Sr2GaNbO6 (I4/m): theory against experiment

Lattice constant a
- calculated, HSE06: 5.553 Å
- calculated, PBEsol: 5.544 Å
- calculated, r²SCAN: 5.561 Å
- experiment: 5.575 Å (X-ray powder diffraction)

Band gap
- calculated, LDA: 3.56 eV
- calculated, HSE06: 4.96 eV
- calculated, rMGGAC: 4.08 eV
- calculated, GW (G0W0@r²SCAN): 5.46 eV
- calculated, EV93: 3.61 eV
- calculated, MS1: 3.82 eV
- calculated, PBE0: 5.73 eV
- calculated, SCAN: 3.90 eV
- calculated, N12: 3.40 eV
- calculated, WC: 3.50 eV
- calculated, r²SCAN+rVV10: 3.92 eV
- calculated, PBEsol: 3.51 eV
- calculated, mBJ: 4.31 eV
- calculated, r²SCAN: 3.90 eV
- experiment: 3.8 eV (powder, diffuse reflectance)

Lattice constant c
- calculated, PBEsol: 7.924 Å
- calculated, r²SCAN: 7.928 Å
- calculated, HSE06: 7.911 Å
- experiment: 7.896 Å (X-ray powder diffraction)